Simulation summary

r2SCAN run on tetragonal UAu2Si2 [P4/nmm] (remark: not the ground state) finished: density of states within about 0.2 eV of the Fermi energy = 0.771 states/eV per atom, spin polarization around the Fermi energy = 64.84 %, maximum spin magnetic moment on a single atom = 2.507 μB; vs expt.: UAu2Si2 (I4/mmm): ordered moment 0.9 μB (for U, give or take 0.1, in an up-up-down pattern of equal moments, at 2 K, by neutron diffraction and magnetisation, on a single crystal)
PBEsol run on Ir7Ag [Fmm2] finished: density of states within about 0.2 eV of the Fermi energy = 1.100 states/eV per atom
rev-vdW-DF2 run on orthorhombic Ti2Pd3NiGe3 [Amm2], +1.5% (001) biaxial strain finished: density of states within about 0.2 eV of the Fermi energy = 0.991 states/eV per atom
PBEsol run on tetragonal RuRh8 [I4/mmm], -2% (001) biaxial strain finished: density of states within about 0.2 eV of the Fermi energy = 1.081 states/eV per atom, energy relative to the unstrained structure = 18.90 meV per atom, mean biaxial stress (tension positive) = -11.26 GPa
PBEsol run on trigonal NbMoInC [P-3m1] finished: density of states within about 0.2 eV of the Fermi energy = 0.519 states/eV per atom, arithmetic mean of the Voigt and Reuss shear moduli = 97.62 GPa, polycrystalline Young's modulus (Hill) = 247.5 GPa, single-crystal elastic constant C11 = 292.9 GPa, single-crystal elastic constant C12 = 92.87 GPa, single-crystal elastic constant C13 = 132.7 GPa
HSE06 run on orthorhombic ZrCoSi3 [Cmmm] finished: density of states within about 0.2 eV of the Fermi energy = 0.222 states/eV per atom
HSE06 run on cubic TiPt4Cu [F-43m] finished: density of states within about 0.2 eV of the Fermi energy = 0.372 states/eV per atom
r2SCAN-L run on tetragonal PbZn4S3Se2 [I4mm] finished: density of states within about 0.2 eV of the Fermi energy = 0.091 states/eV per atom
LDA run on rhombohedral TaS2 (tantalum disulphide) [R-3m], applied [11-20]–[0001] shear of +1.5% finished: density of states within about 0.2 eV of the Fermi energy = 0.534 states/eV per atom, Fermi velocity averaged over the Fermi surface = 4.988 10⁵ m/s
LDA run on trigonal Hg2ZnTe3 [P-3m1] finished: density of states within about 0.2 eV of the Fermi energy = 0.480 states/eV per atom
WC run on tetragonal Ag5Li3 [P4/mmm] finished: density of states within about 0.2 eV of the Fermi energy = 0.342 states/eV per atom
LDA run on trigonal ZrTa5C4 [P3m1] finished: density of states within about 0.2 eV of the Fermi energy = 0.544 states/eV per atom
BEEF-vdW run on hexagonal La2NiCuGe2 [P-6m2], +1% (0001) biaxial strain finished: density of states within about 0.2 eV of the Fermi energy = 0.769 states/eV per atom
GAM run on Ca2IrGaO6 [C2/m], +1.5% biaxial strain in the (010) plane finished: density of states within about 0.2 eV of the Fermi energy = 0.406 states/eV per atom, spin polarization around the Fermi energy = -89.77 %, maximum spin magnetic moment on a single atom = 1.046 μB
r2SCAN run on tetragonal PtPd3Ni4 [I4/mmm], -3% (001) biaxial strain finished: density of states within about 0.2 eV of the Fermi energy = 1.168 states/eV per atom, spin polarization around the Fermi energy = -75.76 %, maximum spin magnetic moment on a single atom = 0.867 μB
LDA run on tetragonal Zr2Si (dizirconium silicide) [P4/nmm] finished: density of states within about 0.2 eV of the Fermi energy = 0.648 states/eV per atom
BEEF-vdW run on hexagonal VTe2 (vanadium(IV) telluride) [P63mc] finished: density of states within about 0.2 eV of the Fermi energy = 0.845 states/eV per atom, spin polarization around the Fermi energy = 72.26 %, maximum spin magnetic moment on a single atom = 1.344 μB
PBEsol run on tetragonal Pb2RuTaO6 [P4/mmm], at a pressure of 5 GPa finished: density of states within about 0.2 eV of the Fermi energy = 0.317 states/eV per atom, spin polarization around the Fermi energy = -32.99 %, maximum spin magnetic moment on a single atom = 0.511 μB
PBEsol run on Nb2AlC MAX phase [P63/mmc], +2.4% uniaxial deformation along [11-20] finished: density of states within about 0.2 eV of the Fermi energy = 0.401 states/eV per atom, energy relative to the unstrained structure = 6.433 meV per atom, tension-positive uniaxial stress = 6.074 GPa
PBEsol run on rhombohedral YZr2Rh4Zn [R-3m], using the ScZr2Rh4Zn cell parameters finished: density of states within about 0.2 eV of the Fermi energy = 0.690 states/eV per atom
TM run on rhombohedral Hf2AlN [R3m] finished: density of states within about 0.2 eV of the Fermi energy = 0.352 states/eV per atom, Fermi velocity averaged over the Fermi surface = 5.160 10⁵ m/s
rev-vdW-DF2 run on monoclinic Mo2STe3 [Pm] finished: density of states within about 0.2 eV of the Fermi energy = 0.361 states/eV per atom
PBEsol run on FeCoSi [P3m1] finished: density of states within about 0.2 eV of the Fermi energy = 0.683 states/eV per atom, spin polarization around the Fermi energy = -21.86 %, maximum spin magnetic moment on a single atom = 2.601 μB
PBEsol run on tetragonal MgCuZn2Se4 [I-42m] finished: density of states within about 0.2 eV of the Fermi energy = 0.618 states/eV per atom